Calculated properties

We ran r²SCAN+rVV10 on Bi₂AuSm (#129) and found that its interband imaginary permittivity ε″ at 3 eV is 13 and its interband imaginary permittivity ε″ at 5 eV is 6.3.

We ran r²SCAN shifted to the HSE06 gap on SrEuCN₂I₂ (#8) and found that its refractive index n (λ → ∞) is 1.82, its optical permittivity ε_opt is 3.31, its refractive index at 589 nm is 1.87, its long-wavelength Δn is 0.198, its optical birefringence at 589 nm is 0.216 and its νd is 21.

We ran r2SCAN on SnGa₂Sr (#62) and found that its ρλ along the worst axis is 84.6 ×10⁻¹⁶ Ω m².

When AgSr₂SbO₆ (#14) is calculated with r2SCAN, the distance to the convex hull is 46 meV per atom, the atomization energy per atom is 4.54 eV atom⁻¹, the density is 5.88 g/cm^3 and the formation energy with SOC is -1.934 eV atom⁻¹.

We ran r2SCAN on Bi₃B₆O₁₄ (#1) and found that its atomic volume is 10.6 Å^3/atom.

We ran r2SCAN on GaMgBaGe₂ (#119) and found that its interband imaginary permittivity ε″ at 3 eV is 16 and its interband imaginary permittivity ε″ at 5 eV is 6.7.

When La2Zn3Al5 (Ibam) is calculated with r2SCAN, the N_5d(EF) of La in states/(eV·La atom) is 0.40, the N_4f(EF) of La in states/(eV·La atom) is 0.091, the N_3d(EF) of Zn in states/(eV·Zn atom) is 0.008 and the N_3p(EF) of Al in states/(eV·Al atom) is 0.20.

We ran HSE06 on WLaN₃ (#38) and found that its calculated bandgap is 0.00 eV. As measured, WLaN3 (R3c) has a band gap of 1.2 eV (powder).

When Zn₃CuPt₂ (#164) is calculated with r2SCAN, the mean Bader effective charge QB of Pt is -0.89 e, the mean Bader effective charge QB of Cu is 0.12 e and the mean Bader effective charge QB of Zn is 0.55 e.

When ZnCu₃ (#59) is calculated with r2SCAN, the spectral width of the indefinite-permittivity range is 0.00 eV and the average interband contribution to Im(ε) in the 800–2500 nm range is 13.

We ran r²SCAN+U on CsCaTiF6 (C2/m) and found that its magnetization is 0.071 T.

We ran r2SCAN on Ca2Rh2Ge (Fdd2) and found that its Vzz at the Ge nucleus is -11.6 ×10²¹ V/m², its electric field gradient asymmetry η at the germanium nucleus is 0.40, its modulus of the germanium nuclear quadrupole coupling e²Qq/h is 55.0 MHz and its max. NQR freq. (Ge) is 9.06 MHz.

When Pd₂MgTe (#123) is calculated with HSE06, the calculated bandgap is 0.00 eV.

We ran r²SCAN+rVV10 on Bi₂Ga₃In₂ (#12) and found that its Bi 6s orbital occupancy per atom is 1.7, its EF-referenced center of mass of the occupied Bi 6s partial DOS is -10.64 eV, its Bi 6p orbital occupancy per atom is 3.0 and its EF-referenced center of mass of the occupied Bi 6p partial DOS is -2.83 eV.

When ZnRb₄Sb₂ (#166) is calculated with r²SCAN+rVV10 shifted to the HSE06 gap, the calculated absorption onset relative to the band gap is 0.68 eV, the threshold energy for direct absorption of 10 per micrometer is 2.48 eV, the absorption coefficient at 589 nm from direct transitions is 0.84 per μm and the theoretical maximum power conversion efficiency of a 0.5 μm thick solar cell from direct absorption is 14.8 %.

When RbI₄Br (#2) is calculated with r²SCAN+rVV10, the Vzz at the Rb nucleus is -2.70 ×10²¹ V/m², the electric field gradient asymmetry η at the rubidium nucleus is 0.22, the modulus of the rubidium nuclear quadrupole coupling e²Qq/h is 8.73 MHz, the max. NQR freq. (Rb) is 4.40 MHz, the Vzz at the Br nucleus is -29.6 ×10²¹ V/m² and the electric field gradient asymmetry η at the bromine nucleus is 0.37.